Simulation summary

Within HSEsol, K2PbCl6 (P21/c) is found to have a net magnetization of 0.0 μB per atom.
Within r2SCAN+D4, NH$_2$Cl (Cmc2$_1$) is found to have a net magnetization of 0.0 μB per atom.
RbKPd$_2$F$_6$ (Pmma) was studied in r²SCAN, where its net magnetization equals 0.0 μB per atom.
La$_3$YN$_4$ (P4/mmm) was studied in r²SCAN, where its net magnetization equals 0.0 μB per atom.
Within r²SCAN, CuF$_2$ (Pbca) is found to have a net magnetization of 0.0 μB per atom.
Within r2SCAN+U, RbMnF$_5$ (P4/m) is found to have a net magnetization of 0.0 μB per atom.
Within r2SCAN+U, Mn$_3$F$_{10}$ (P-1) is found to have a net magnetization of 0.8 μB per atom.
RbF (Pm-3m) was studied in GGA-PBE, where its net magnetization equals 0.0 μB per atom.
Within r2SCAN+rVV10, Sr$_3$Hg$_3$Bi$_4$ (I-43d) is found to have a net magnetization of 0.0 μB per atom.
Within GGA-PBE, spinel CdCr2S4 (Fd-3m) is found to have a net magnetization of 0.9 μB per atom. Measurements on it find a saturation moment per atom of 0.8286 μB (single crystal, 4.5 K, SQUID magnetometry at 1 T).
PuRu$_2$Si$_2$ (I4/mmm) was studied in r²SCAN, where its net magnetization equals 0.0 μB per atom.
Sc3BeSi5 (P-62m) was studied in r²SCAN, where its net magnetization equals 0.0 μB per atom.